Simulation summary

When Cs3RbOBr2 [Immm] is calculated with DSH, the calculated band gap is 3.71 eV.
We ran DFT-r2SCAN on TiZr₂CN₂ [No. 156] (+3.6% shear strain between [0001] and [1-100]) and found that its mean nearest-neighbour distance is 2.219 Å, its min. C–1NN distance is 2.172 Å and its maximum first-shell bond length around carbon is 2.303 Å.
When InSc₂S [No. 166] is calculated with r²SCAN+D3(BJ)-ATM, the average DOS within approximately ±0.2 eV of the Fermi level is 0.482 states/eV per atom and the Fermi-surface average of v_F is 4.096 10⁵ m/s.
We ran DFT-r2SCAN on PbSi₅ [No. 42] (at 0.5 GPa) and found that its average DOS within approximately ±0.4 eV of the Fermi level is 0.092 states/eV per atom.
When HfVCN [No. 160] is calculated with DFT-PBEsol, the average DOS within approximately ±0.2 eV of the Fermi level is 0.438 states/eV per atom and the Fermi-surface average of v_F is 4.102 10⁵ m/s.
When NiCoTi₂Ge₂ [No. 26] is calculated with DFT-HSE06, the calculated band gap is 0.00 eV.
We ran SCAN+rVV10 on VCu₃Se₂Te₂ [No. 160] (remark: doubtful: it includes the strain energy of another functional's geometry) and found that its formation energy is -0.37 eV per atom.
We ran r²SCAN+rVV10 on FeLi₄N₂ [No. 71] and found that its average DOS within approximately ±0.2 eV of the Fermi level is 0.347 states/eV per atom, its spin polarisation in the vicinity of the Fermi level is 62.34 % and its largest local magnetic moment (spin contribution) is 2.284 Bohr magnetons.
We ran DFT-HSE06 on Hg₃PbS₂Se₂ [No. 42] and found that its calculated lowest direct band-gap energy E_dir is 1.914 eV and its directionally averaged hole effective mass (harmonic mean) is 1.104 mₑ.
When GaNb₄C₂Sb [No. 187] (at 3 GPa) is calculated with TM, the average DOS within approximately ±0.2 eV of the Fermi level is 0.353 states/eV per atom.
When TiO₂(B) [No. 12] (+0.5% uniaxial strain along [100]) is calculated with DFT-PBEsol, the CBM effective mass is 2.01 mₑ. Experiment gives unstrained TiO2 (anatase, I41/amd) an electron mass of 1 m_e (smallest effective mass, slightly oxygen-deficient).
We ran PET-OMat-S (machine-learned potential) on NiPt₂La₃Mg₃ [No. 189] and found that its K_0 is 64 GPa.
We ran DFT (LDA) on TiS2 [P42/mnm] and found that its average DOS within approximately ±0.2 eV of the Fermi level is 0.145 states/eV per atom.
When Y6NiGe2 [P-62m] (+2% biaxial strain in the (10-10) plane) is calculated with PET-OMAD-S (machine-learned potential), the ΔE vs. the undeformed cell is 5.296 meV/atom and the mean in-plane stress σ_∥ (positive = tensile) is 1.704 GPa.
When N [No. 71] (at 3 GPa) is calculated with DFT (LDA) (remark: doubtful), the directionally averaged hole effective mass (harmonic mean) is 3.343 mₑ.
When SrCaZnP2 [Cmc21] is calculated with PET-OMat-S+D3(BJ) (machine-learned potential) (remark: without LO-TO splitting), the highest phonon wavenumber at q = 0 (without LO–TO splitting) is 301 cm⁻¹.
When Ti₃Bi₄O₁₂ [No. 139] (at 7.5 GPa) is calculated with DFT-HSE06 (remark: doubtful: the result may have an error that comes from the set-up or the analysis), the onset of the high-absorption region (α ≥ 10/μm) is 4.489 eV, the reflectance R at λ = 589 nm is 19.59 %, the refractive index n (λ = 589 nm) is 2.588, the refractive index n (λ = 193 nm) is 2.626 and the imaginary refractive index (193 nm) is 1.949. Experimentally, Ti3Bi4O12 (phase not stated) at ambient pressure has a refractive index of 2.59 (single crystal).
We ran DFT-PBEsol on PdTa [No. 129] and found that its formation energy is -0.37 eV per atom.
We ran DFT-r2SCAN on ordered CaTe₀.₈Se₀.₂ [No. 12] (remark: doubtful) and found that its CBM effective mass is 0.37 mₑ.
When BaS [No. 186] is calculated with DFT-PBEsol, the volume is 37.3 A^3/atom. When BaS (Fm-3m) is measured, the volume is 32.58 Å³/atom (diffraction).
We ran CHGNet 0.3.0 (machine-learned potential) on ZrGe [No. 62] and found that its volume is 19.0 A^3/atom.
We ran MACE-MPA-0 (machine-learned potential) on CrIr2Sn [Fm-3m] (remark: without LO-TO splitting) and found that its highest phonon wavenumber at q = 0 (without LO–TO splitting) is 185 cm⁻¹.
When HfSeBr₂ [No. 160] is calculated with DFT (LDA) (remark: doubtful: it relaxed to a cell whose proportions differ from the given one's by over 8%), the formation energy is -1.01 eV per atom.
When Pd₂Ni₇ [No. 162] is calculated with MACE-MPA-0 (machine-learned potential), the G_H is 80.45 GPa, the isotropic Young's modulus in the Voigt–Reuss–Hill (VRH) scheme is 212.0 GPa, the elastic modulus C11 is 321.9 GPa, the elastic modulus C12 is 146.0 GPa, the elastic modulus C13 is 115.6 GPa and the elastic modulus C33 is 344.9 GPa.